Crystal  Symmetry  System  experimental value  Method  Remark  Volume [Å³ per atom]
rhombohedral In4TeSe2S  No. 160  -1.5% (0001) biaxial strain  -  MACE-MPA-0+D3(BJ) (machine-learned potential)  -  30
monoclinic Ga5AlP5As  No. 8  -0.5% (001) biaxial strain  -  MACE-MPA-0 (machine-learned potential)  -  21
In5N2Sb3  I-4m2  -  -  LAK  -  28
trigonal NbSn3S2Se6  No. 156  -  -  PBE+D3(BJ)  -  24
rhombohedral Li2Ni3TaO8  No. 166  -  -  PBE+U  -  11
Mn3SnN  R-3m  at 16 GPa  -  PET-OMat-S (machine-learned potential)  doubtful  11
cubic lanthanum titanium trioxide  -  -  volume = 12.05 Å³/atom (diffraction)  optB88-vdW  -  12
monoclinic IrPtGeSi  No. 6  -1% (010) biaxial strain  -  PBE  -  15
MnFe6Pt  P4/mmm  -1% uniaxial strain along [110]  -  PET-OMat-S (machine-learned potential)  -  12
monoclinic MgZnTe2  No. 8  -  -  MACE-MPA-0 (machine-learned potential)  -  32
monoclinic YAlTaNbO8  No. 3  uniaxial [010] strain of +1%  -  PBEsol  -  11
Ta2VC3  C2/c  -  -  r2SCAN  -  11
tetragonal Zn4SbAs  No. 99  -  -  optB88-vdW  -  19
cubic CoFe  No. 221  at a pressure of 6 GPa  CoFe (Pm-3m) at ambient pressure: volume = 11.66 Å³/atom (diffraction)  r2SCAN  -  11
tetragonal Sr2ZrN2F2  No. 139  at a pressure of 10 GPa  -  PBE  -  16
trigonal In4Se3S  No. 156  uniaxial [1-100] strain of +1%  -  MACE-MPA-0+D3(BJ) (machine-learned potential)  -  30
Cd2GeSiO6  R3  -  -  PBEsol  -  11
Fe3CoPt3Ni5  Pmm2  -2.25% biaxial strain in the (001) plane  -  PBE  -  12
WMo6  R-3  -3% biaxial strain in the (0001) plane  -  EAM (force field)  -  15
Nb2CN  Imma  -1% uniaxial strain along [100]  -  PBE  -  11
Au2CuInSn  P3m1  -  -  r2SCAN  -  20
CdI2-type silicon disulfide  -  -  SiS2 (I-42d): volume = 21.34 Å³/atom (diffraction)  PET-OMAD-S+D3(BJ) (machine-learned potential)  -  17
trigonal Al2GaP2As  No. 156  -  -  PBE  -  22
monoclinic Ni4GeSi3  No. 6  at a pressure of 16 GPa  -  PBE  -  12
Ge3Si  P3m1  -  -  PET-MAD-S 1.6 (machine-learned potential)  -  22
Tm7Co5In6Si3  P-6  -  -  PBE  -  20
cubic SrMgHfTiO6  No. 216  at a pressure of 2 GPa  -  PBEsol  -  12
monoclinic Ag5In4Sn  No. 8  -1% (010) biaxial strain  -  r2SCAN  -  21
cubic TlCrF3  No. 221  -  -  PBEsol  -  14
monoclinic TaW3Mo3  No. 8  -  -  EAM (force field)  -  16
orthorhombic ZnPdO2  No. 53  -2% (010) biaxial strain  -  PBE  -  12
TiTa  Cmmm  +3% uniaxial strain along [100]  -  PBEsol  -  17